First-principles data

Crystal, Symmetry, Case, observed, Functional, Remark, Calculated bandgap energy [eV]
Sn3O4, P21/c, -1% uniaxial strain along [001], "Sn3O4 (P21/c): band gap 2.61 eV (nanostructure, diffuse reflectance)", HSE, -, 2.5
LaPO3, R3m, on the lattice of LaAsO3, -, r²SCANh, -, 4.4
ZrS2, No. 12, -, "ZrS2 (1T, P-3m1): band gap 1.68 eV", HSE06+D3(BJ), -, 1.3
ordered In0.4Ga0.4Al0.2As, No. 160, -, -, r²SCAN+D3(BJ)+SOC, -, 0.3
ordered In0.75Ga0.25As, No. 160, at the lattice parameters of In3GaP4, "unstrained In0.75Ga0.25As (alloy, F-43m): band gap 0.57 eV (12 K, band-to-band photoluminescence peak)", HISS, -, 1.2
PdFeOTe, P4/nmm, -1.5% uniaxial strain along [110], -, HSE, doubtful: it relaxed to a cell whose proportions differ from the given one's by over 8%, 0.0
Ta6MoW3, Amm2, -, -, HSE, -, 0.0
ordered Al0.5Ga0.5Sb0.25As0.75, No. 25, ε_biax = +0.75% in the (001) plane, -, HSE, -, 1.2